TiNbP (Pnma), no spin / r2SCAN+rVV10 / theoretical band gap: 0.00 eV
TaSmNaKO$_5$ (P4/nmm, No. 129) / hybrid DFT (HSE06) (remark: 4f levels left out) / theoretical band gap: 5.08 eV
Sn$_3$TiO$_8$ (Immm, No. 71) / hybrid DFT (HSE06) / theoretical band gap: 3.75 eV
2H-tungsten(IV) sulfide, start: r²SCAN / GW (G₀W₀@r2SCAN) / theoretical band gap: 1.56 eV; vs lab value: band gap 1.4 eV (layered van der Waals crystal, 300 K, ionic liquid-gated ambipolar transistor transfer curves)
Ga$_{16}$MnBi$_7$S$_{32}$ (I4, No. 79) / hybrid DFT (HSE06) / theoretical band gap: 1.42 eV
K2ZnTe2 (Ibam) / hybrid DFT (HSE06) / theoretical band gap: 2.91 eV; vs lab value: band gap 3.0 eV (powder, optical)
Al$_2$GeSe (I$\bar{4}$2d, No. 122) / DFT (r2SCAN) / theoretical band gap: 1.54 eV
potassium tetrathioantimonate (I$\bar{4}$3m, No. 217), spin polarization neglected / HSEsol / theoretical band gap: 3.39 eV